crystal, symmetry, case, method, remark, result, experiment
TaWS₄, "P6̄m2, No. 187", "(0001) biaxial strain, ε = -1.5%", PBE+D3(BJ), -, a 3.179 angstrom; cell length c 12.07 angstrom; crystal density 7.747 g/cm3; ⟨dNN⟩ 2.426 angstrom; minimum first-shell coordination distance d_min of Ta 2.440 angstrom; distance from Ta to its farthest first-shell neighbor 2.440 angstrom, -
CdMn₃Te₄, "P3̄m1, No. 164", +1% uniaxial strain parallel to [112̄0], GGA-PBE, not the ground state, a 4.240 angstrom; cell length c 12.66 angstrom; crystal density 6.593 g/cm3; ⟨dNN⟩ 2.885 angstrom; minimum first-shell coordination distance d_min of Mn 2.842 angstrom; distance from Mn to its farthest first-shell neighbor 2.957 angstrom, -
TaMo₂N₃, "P6̄m2, No. 187", -, GGA-PBEsol, -, a 2.856 angstrom; cell length c 17.11 angstrom; crystal density 11.39 g/cm3; ⟨dNN⟩ 2.174 angstrom, -
TaNbSe₂S₂I₄, -, "two-dimensional crystal, uniaxially strained in-plane by +0.75%, normal to a shortest lattice vector", GGA-PBEsol, -, a 7.103 angstrom; lattice parameter b 11.75 angstrom; ⟨dNN⟩ 2.538 angstrom; thickness d from the bottommost to the topmost atom 4.364 angstrom; minimum first-shell coordination distance d_min of Nb 2.477 angstrom; distance from Nb to its farthest first-shell neighbor 2.950 angstrom, -
MoSeTe, "P6₃mc, No. 186", "(0001) biaxial strain, ε = -1.6%", PBE+D3(BJ), -, a 3.326 angstrom; cell length c 13.23 angstrom; crystal density 7.923 g/cm3; ⟨dNN⟩ 2.583 angstrom; minimum first-shell coordination distance d_min of Mo 2.524 angstrom; distance from Mo to its farthest first-shell neighbor 2.699 angstrom, -
hexagonal Ni₂In, "P6₃/mmc, No. 194", pressurized to 6 GPa, GGA-PBE, -, a 4.265 angstrom; cell length c 5.178 angstrom; crystal density 9.455 g/cm3; ⟨dNN⟩ 2.505 angstrom; minimum first-shell coordination distance d_min of Ni 2.462 angstrom; distance from Ni to its farthest first-shell neighbor 2.782 angstrom, "Ni2In (NiAs type, P63/mmc) at ambient pressure: a = 4.18, c = 5.15 Å (composition may deviate from nominal)"
WSiC₂, "Pm, No. 6", +1.5% uniaxial strain parallel to [010], GGA-PBE, -, a 5.671 angstrom; lattice parameter b 3.193 angstrom; cell length c 13.12 angstrom; crystal density 8.249 g/cm3; ⟨dNN⟩ 1.919 angstrom; minimum first-shell coordination distance d_min of Si 1.843 angstrom, -
Ba2TiSnO6, Amm2, +2% uniaxial strain along [001], r²SCAN, -, a 8.033 angstrom; lattice parameter b 5.793 angstrom; cell length c 5.936 angstrom; crystal density 6.458 g/cm3; ⟨dNN⟩ 2.131 angstrom; minimum first-shell coordination distance d_min of Ba 2.822 angstrom, -
Pb₂HfTiO₆, "I4mm, No. 107", -, GGA-PBEsol, -, a 5.656 angstrom; cell length c 8.186 angstrom; crystal density 9.343 g/cm3; ⟨dNN⟩ 2.059 angstrom, -
WC-type NbN, "P6̄m2, No. 187", +2% uniaxial strain parallel to [11̄00], GGA-PBEsol, -, a 2.974 angstrom; cell length c 2.848 angstrom; crystal density 8.248 g/cm3; ⟨dNN⟩ 2.216 angstrom; minimum first-shell coordination distance d_min of N 2.216 angstrom; distance from N to its farthest first-shell neighbor 2.234 angstrom, "unstrained NbN (WC type, P-6m2): a = 2.95, c = 2.772 Å (N-deficient, NbN0.80-NbN0.90); unstrained NbN (δ, cubic, Fm-3m): density 8.3 g/cm³"
Co₃Pd₅Ni₂, "P3m1, No. 156", +3% uniaxial strain parallel to [112̄0], GGA-PBE, -, a 2.681 angstrom; cell length c 21.21 angstrom; crystal density 10.18 g/cm3; ⟨dNN⟩ 2.550 angstrom; minimum first-shell coordination distance d_min of Pd 2.597 angstrom; distance from Pd to its farthest first-shell neighbor 2.863 angstrom, -
Pd₃NiGe₂Si₂, "Pm, No. 6", -, GGA-PBE, -, a 5.598 angstrom; lattice parameter b 3.514 angstrom; cell length c 6.169 angstrom; crystal density 7.929 g/cm3; ⟨dNN⟩ 2.427 angstrom; lattice angle β of the conventional cell 90.01 deg, -
V3Mo2B, P4132, -, GGA-PBE, -, a 6.830 angstrom, -
Mo2N, I41/amd, +2% biaxial strain in the (001) plane, r²SCAN, -, a 4.348 angstrom; cell length c 7.770 angstrom; crystal density 9.311 g/cm3; ⟨dNN⟩ 2.074 angstrom; minimum first-shell coordination distance d_min of N 2.074 angstrom; distance from N to its farthest first-shell neighbor 2.178 angstrom, "unstrained Mo2N (tetragonal, I41/amd): a = 4.2, c = 8.01 Å; unstrained Mo2N (β, tetragonal, I41/amd): density 9.3 g/cm³"
KLaTiO₄, "P4/nmm, No. 129", pressurized to 2.5 GPa, GGA-PBEsol, -, a 3.796 angstrom; cell length c 13.27 angstrom; crystal density 5.036 g/cm3; ⟨dNN⟩ 2.098 angstrom; minimum first-shell coordination distance d_min of K 2.671 angstrom; distance from K to its farthest first-shell neighbor 2.694 angstrom, "KLaTiO4 (P4/nmm) at ambient pressure: a = 3.842, c = 13.47 Å (298 K, X-ray powder diffraction)"
Ti₂NF₂Cl, "Pmmm, No. 47", -, GGA-PBEsol, -, a 3.032 angstrom; lattice parameter b 3.895 angstrom; cell length c 6.706 angstrom; crystal density 3.842 g/cm3; ⟨dNN⟩ 2.067 angstrom; minimum first-shell coordination distance d_min of F 1.962 angstrom, -
Ge4SSeTe2, Pm, -, rev-vdW-DF2, -, a 4.538 angstrom; lattice parameter b 3.994 angstrom; cell length c 11.11 angstrom; crystal density 5.414 g/cm3; ⟨dNN⟩ 2.631 angstrom; lattice angle β of the conventional cell 90.52 deg, -
Ba2MnMoO6, Fm-3m, at 4.5 GPa, GGA-PBE, -, a 8.072 angstrom; crystal density 6.588 g/cm3; ⟨dNN⟩ 2.147 angstrom; mean distance between the manganese site and the 6 closest atoms 2.081 angstrom, Ba2MnMoO6 (Fm-3m) at ambient pressure: a = 8.168 Å (diffraction)
Sc₆InN₇, "R3̄m, No. 166", "(0001) biaxial strain, ε = +3%", GGA-PBEsol, -, a 3.284 angstrom; cell length c 53.56 angstrom; crystal density 4.807 g/cm3; ⟨dNN⟩ 2.277 angstrom; minimum first-shell coordination distance d_min of Sc 2.253 angstrom; distance from Sc to its farthest first-shell neighbor 2.285 angstrom, -
LaHO₂, "P2₁/m, No. 11", "(001) biaxial strain, ε = -3%", r²SCAN, -, a 4.309 angstrom; lattice parameter b 3.817 angstrom; cell length c 6.531 angstrom; crystal density 5.532 g/cm3; ⟨dNN⟩ 1.666 angstrom; minimum first-shell coordination distance d_min of H 0.966 angstrom, "unstrained LaHO2 (monoclinic, P21/m): density 5360 kg/m³"
AgIn, "P4/mmm, No. 123", "(110) biaxial strain, ε = +3%", r²SCAN, -, a 3.080 angstrom; cell length c 4.423 angstrom; crystal density 8.831 g/cm3; ⟨dNN⟩ 3.054 angstrom; minimum first-shell coordination distance d_min of In 3.054 angstrom; distance from In to its farthest first-shell neighbor 3.153 angstrom, -
V6CN5, P2/m, +2% biaxial strain in the (001) plane, r²SCAN, -, a 5.137 angstrom; lattice parameter b 2.961 angstrom; cell length c 7.035 angstrom; crystal density 6.016 g/cm3; ⟨dNN⟩ 2.048 angstrom; minimum first-shell coordination distance d_min of N 2.055 angstrom, -
RbGd₃F₁₀, "Fm3̄m, No. 225", -, PBE+U, -, a 11.94 angstrom, -
YAlO₃, "Imma, No. 74", -1.5% uniaxial strain parallel to [100], r²SCAN, -, a 5.124 angstrom; lattice parameter b 7.442 angstrom; cell length c 5.255 angstrom; crystal density 5.433 g/cm3; ⟨dNN⟩ 1.951 angstrom; minimum first-shell coordination distance d_min of Al 1.869 angstrom, "YAlO3 (orthorhombic, Pnma): density 5.35 g/cm³ (single crystal, undoped)"
Pr₂TiAlO₆, "R3̄, No. 148", +1% uniaxial strain parallel to [0001], GGA-PBE, -, a 5.467 angstrom; cell length c 13.41 angstrom; crystal density 6.499 g/cm3; ⟨dNN⟩ 2.033 angstrom; minimum first-shell coordination distance d_min of Pr 2.474 angstrom; distance from Pr to its farthest first-shell neighbor 2.474 angstrom, -
InCuO, "Cmme, No. 67", -, GGA-PBEsol, -, a 5.920 angstrom; lattice parameter b 8.451 angstrom; cell length c 4.106 angstrom; crystal density 6.285 g/cm3; ⟨dNN⟩ 1.988 angstrom, -
Ni₃ZnTa₂O₉, "P3c1, No. 158", -, PBE+U, -, a 5.181 angstrom; cell length c 14.22 angstrom, -
CaSrTi2O6, P4/mmm, at 12 GPa, LDA, -, a 3.766 angstrom; cell length c 7.528 angstrom; crystal density 4.967 g/cm3; ⟨dNN⟩ 2.032 angstrom; mean distance between the titanium site and the 6 closest atoms 1.883 angstrom, -
ordered WSe₁.₇₅Te₀.₂₅, "P3m1, No. 156", "(0001) biaxial strain, ε = -1.5%", PBE+D3(BJ), -, a 3.257 angstrom; cell length c 25.98 angstrom; crystal density 9.850 g/cm3; ⟨dNN⟩ 2.545 angstrom; minimum first-shell coordination distance d_min of Te 2.703 angstrom; distance from Te to its farthest first-shell neighbor 2.703 angstrom, -
Fe11CuO16, C2, -, PBE+U, -, a 8.494 angstrom; lattice parameter b 8.555 angstrom; cell length c 8.677 angstrom; lattice angle β of the conventional cell 90.20 deg, -
NbW₂Al₆, "C222, No. 21", -, GGA-PBEsol, -, a 4.872 angstrom; lattice parameter b 8.443 angstrom; cell length c 6.814 angstrom; crystal density 7.376 g/cm3; ⟨dNN⟩ 2.642 angstrom, -
27R-SiC, R3m, -0.5% biaxial strain in the (0001) plane, GGA-PBEsol, -, a 3.065 angstrom; cell length c 68.11 angstrom; crystal density 3.245 g/cm3; ⟨dNN⟩ 1.879 angstrom; minimum first-shell coordination distance d_min of Si 1.878 angstrom; distance from Si to its farthest first-shell neighbor 1.894 angstrom, "unstrained SiC (27R, R3m): a = 3.073, c = 67.86 Å, density 3.21 g/cm³"